| Crystal | Space group | System | Functional | Result | expt. |
|---|---|---|---|---|---|
| MnSO4 | Cmcm | - | r2SCAN+U | largest atomic moment 4.25 μB; magnetisation 0.00 T; lead of parallel spins over the best other order -5 meV per magnetic atom | ordered moment = 4.8 μB (for Mn, 4.2 K, neutron powder diffraction) |
| ordered MgSe₀.₅S₀.₅ | P-6m2 | - | r2SCAN+rVV10 | magnetic moment 0.00 μB per atom | - |
| Hf12 K5 N18 | P2/m | - | DFT (r2SCAN) | formation energy -1.59 eV per atom | - |
| Be1 F4 Hg1 | Pmn2₁ | - | derived from HSE06, and from the study of self-trapping (r2SCAN, with the carrier's self-interaction removed), with any spin-orbit correction | computed band gap, with any spin-orbit shift, less the depth of the self-trapped hole's level 1.43 eV | - |
| PbHf7O16 | P1 | (010) surface | DFT (r2SCAN) | surface energy 1.29 J/m² | - |
| carbon (C) | Immm | (010) slab | r2SCAN+rVV10 | surface energy 0.12 J/m² | C (graphite, P63/mmc): mean surface energy = 0.11 J/m² (powder) |
| Th2Ni3 | Cmcm | - | DFT (r2SCAN) | volume 19.5 Å³ per atom | - |
| Ge2 Mo1 O6 (110) surface | Pbcn | - | r2SCAN+U | ionization energy 6.47 eV | - |
| Sc2W3O12 | Pbcn | - | DFT (r2SCAN) | volume 18.4 Å³ per atom | volume = 18.16 Å³/atom (300 K, diffraction) |
| Ga1 Mg4 Nb1 Rh4 | Cmmm | - | DFT (r2SCAN) | computed band gap 0.00 eV | - |
| Ir1 Pt1 | P4/nmm | - | DFT (r2SCAN) | formation energy 0.01 eV per atom | - |
| Cu2GaAlO4 | R-3m | - | DFT (r2SCAN) | volume 10.4 Å³ per atom | - |